Computed values

Mn₃Na₂O₈Ti [Cc, no. 9] | PBE+U | heat of formation: -2.2 eV per atom
zinc-blende silver(I) bromide, +1.5% biaxial strain parallel to (001), zero out-of-plane strain | r²SCAN | m_h* (harmonic average over directions): 0.675 m_e | energy relative to the unstrained structure: 2.574 meV/atom | mean biaxial stress (tension positive): 0.918 GPa; vs measured: unstrained AgBr (Fm-3m): hole mass = 1.71 m_e (single crystal, polaron mass; one of two values from band anisotropy, cyclotron resonance)
GeHf₂O₈Ti [Cm, no. 8], under biaxial strain of +1% in the (001) plane | r²SCAN | maximum first-shell bond length around oxygen: 2.239 Å | lattice strain perpendicular to the (001) planes: -0.728 %
bcc elemental iron [Im3̄m, no. 229] | optB88-vdW | Debye temperature from elastic constants: 481.3 K; vs measured: Debye temperature = 470 K (α)
ordered Zr₀.₂₅Ti₀.₇₅Si [Pm, no. 6], under biaxial strain of +3.6% in the (001) plane | GGA-PBEsol | atomic volume: 16 Å3/atom
Ba₂InSe₅Y [Cmc2₁, no. 36], under biaxial strain of +1% in the (001) plane | GGA-PBEsol | electron effective mass m*: 0.20 m_e
BN [P-6m2], +3% biaxial strain in the (0001) plane, other dimensions held | HSE | calculated E_gap: 5.5 eV; vs measured: unstrained BN (P-6m2): optical gap = 6.04 eV (deep-UV cryogenic micro-photoluminescence of the exciton)
NiV₂ [Fm3̄m, no. 225], at 6 GPa | PET-OMat-S (machine-learned potential) | lowest optical phonon frequency at Γ (imaginary shown as negative): 236.2 1/cm
lithium zinc antimonide [P4/nmm, no. 129] | GGA-PBE | atomic volume: 21 Å3/atom
AlGaO₃ [R3̄, no. 148], uniaxial [112̄0] strain of -1% | MACE-MPA-0 (machine-learned potential) | atomic volume: 9 Å3/atom
Al₂N₄ZnZr [Pm, no. 6] | GGA-PBEsol | mean bond length between the Zr site and its 4 nearest neighbours: 2.050 Å
AlC₂GaW₄ [P6̄m2, no. 187], +1% uniaxial deformation along [0001], cell otherwise fixed | GGA-PBEsol | average nearest-neighbor distance ⟨d_NN⟩: 2.283 Å | minimum first-shell coordination distance d_min of W: 2.119 Å | maximum first-shell bond length around tungsten: 2.119 Å
Cs₂O₃Pb [Cmc2₁, no. 36], at 4 GPa | GGA-PBEsol | calculated minimum vertical band gap: 1.794 eV
Ga₂Li [P6/mmm, no. 191] | MS2 | atomic volume: 17 Å3/atom
AgGaSSe [P6̄m2, no. 187] | r²SCAN+D3(BJ) | calculated E_gap: 0.0 eV; vs measured: AgGaSSe (alloy, I-42d): band gap = 2.33 eV (nanostructure, UV-vis absorption edge extrapolation)
TaTe₄W, 2D sheet, biaxial strain ε_∥ = -0.75% | GGA-PBE | WF: 4.7 eV
GaIn₃SSe₃ [P3m1, no. 156], under biaxial strain of +0.75% in the (0001) plane | PBE+D3(BJ) | lattice strain perpendicular to the (0001) planes: -0.483 %
CuSbF4 [Cmmm] | LAK (remark: doubtful: it includes the strain energy of another functional's geometry) | heat of formation: -2.0 eV per atom
Br₂LuO₂Sc [P4mm, no. 99], under biaxial strain of -3.6% in the (001) plane | DFT-LDA | calculated minimum vertical band gap: 3.774 eV
C₂HfY [R3̄m, no. 166] | PET-MAD-S 1.6 (machine-learned potential) | heat of formation: -0.6 eV per atom
perovskite BaZrS3 [Pnma], -4.5% biaxial strain in the (010) plane, other dimensions held | HSE06@PBE | calculated minimum vertical band gap: 1.800 eV; vs measured: unstrained BaZrS3 (Pnma): band gap = 1.94 eV (powder)
mercury(II) sulfate [Pmn2₁, no. 31] | HSE | calculated minimum vertical band gap: 3.787 eV
CO₈SiSn₂ [C2, no. 5], under biaxial strain of +1% in the (100) plane | PET-OMat-S (machine-learned potential) | energy relative to the unstrained structure: 0.367 meV/atom | mean biaxial stress (tension positive): 0.428 GPa
In5P4As [R3m], -3% biaxial strain in the (0001) plane | PBE+D3 | atomic volume: 26 Å3/atom
C₂CsLuO₆ [C2/c, no. 15], at 10 GPa | PBE+D3(BJ) (remark: doubtful) | m_h* (harmonic average over directions): 2.951 m_e
ordered W₀.₅Mo₀.₅S₂ [R3m, no. 160], uniaxial [112̄0] strain of +2% | SevenNet-l3i5+D3(BJ) (machine-learned potential) | energy relative to the unstrained structure: 3.209 meV/atom | longitudinal stress in uniaxial tension (+) or compression (−): 2.989 GPa
AlB₃N₄ [P4̄m2, no. 115], under biaxial strain of -1.5% in the (110) plane | GGA-PBE | m_h* (harmonic average over directions): 0.833 m_e | energy relative to the unstrained structure: 7.093 meV/atom | mean biaxial stress (tension positive): -10.16 GPa
N₆Nb₂Ti₃Zr [P3m1, no. 156], at 4 GPa | WC | DOS within ~0.4 eV of E_F: 0.421 states/eV per atom
A15 Mo3Sn [Pm-3n] | GGA-PBEsol | DOS within ~0.2 eV of E_F: 0.550 states/eV per atom
Ag₄CdO₄Sr [C2, no. 5] | r²SCAN+rVV10 | electron effective mass m*: 0.51 m_e
WC-type TaC [P-6m2] | GGA-PBEsol | Debye temperature from elastic constants: 475.6 K; vs measured: TaC (NaCl type, Fm-3m): Debye temperature = 572 K (from elastic constants)
MgLa2Ge2 [P4/mbm] | GGA-PBEsol | DOS within ~0.2 eV of E_F: 0.380 states/eV per atom